Experimentally, SrMgSnSe4 (Fdd2) has a = 21.76, b = 21.858, c = 13.406 Å (293 K, diffraction, on the paper's own axes). At the GGA-PBE level, SrMgSnSe₄ (space group No. 43) shows a lattice parameter along the a axis of 22.095 Å, a unit cell dimension b of 22.320 Å and a c-axis lattice parameter of 13.546 Å.
Experimentally, CsYZnSe3 (Cmcm) has a volume of 29.82 Å³/atom (153 K, diffraction). According to r2SCAN0, CsYZnSe₃ (space group No. 63) has an average volume per atom of 30.5 Å3/atom.
According to r2SCAN+D4, Sr3Cr2O8 (space group R-3m) has a local spin moment on Cr of 0.75 μ_B.
According to r2SCAN+rVV10, corrected for spin-orbit coupling, SrCd2Sb2 (space group P-3m1) has a ΔHf of -0.64 eV atom⁻¹.
According to rev-vdW-DF2, orthorhombic chromium monoboride has a local spin moment on Cr of 0.00 μ_B.
At the r2SCAN+D3 level, LaVI₅O₁₆ (space group No. 14) shows a calculated electronic band gap of 1.50 eV.
According to optB86b-vdW, Reuss's bound, as under hydrostatic pressure, barium zinc fluoride (space group No. 36) has a B0 of 55 GPa.
At the rVV10 level, Na3WO4Cl (space group P4/nmm) shows a calculated electronic band gap of 4.35 eV.
According to PET-OMat, harmonic, on a structure that the potential relaxed and DFT didn't, Ca12Al14O33 (space group I-4) (remark: without LO-TO splitting) has a maximum zone-center phonon frequency (no LO-TO splitting) of 897 1/cm.
At the rev-vdW-DF2 level, bismuth orthosilicate (space group No. 220) shows a ΔHf of -2.12 eV atom⁻¹.
In the lab, ZnF2 (P42/mnm) shows a shear modulus of 39.4 GPa, a Poisson's ratio of 0.334 (rutile, 296 K, Hill average from single-crystal elastic constants, ultrasonic pulse), a C11 of 125.5 GPa, a C12 of 91.8 GPa and a C13 of 83 GPa. According to B3LYP, rutile ZnF2 (space group P42/mnm) has an orientation-averaged shear modulus G of 37.8 GPa, a polycrystalline elastic modulus E of 101 GPa, a Poisson's ratio of a randomly oriented polycrystal of 0.338, an elastic stiffness constant C11 of 122 GPa, an elastic stiffness constant C12 of 86.9 GPa and an elastic stiffness constant C13 of 85.3 GPa.
According to HSEsol, 8H hexagonal perovskite LiBa₄Ta₃O₁₂ has a clamped-ion dielectric permittivity ε(∞) of 4.19.
According to LDA, lithium metagermanate (space group No. 36) (remark: the highest polar mode's) has a zone-centre transverse optical phonon frequency of 806 1/cm.
According to r2SCANh, SmAlO3 (space group Pnma) (remark: 4f levels left out) has a calculated electronic band gap of 6.02 eV.
At the r2SCAN+rVV10 level, indium(I) bromide (space group No. 63) shows an atomisation energy per atom of 2.81 eV atom⁻¹.
In the lab, BiSBr (Pnma) shows a formation enthalpy of -168.2 kJ/mol (powder, 298 K, decomposition pressure measurements). At the r2SCAN+D4 level, demicheleite-(Br) (BiSBr) (space group Pnma) shows a ΔHf of -0.65 eV atom⁻¹.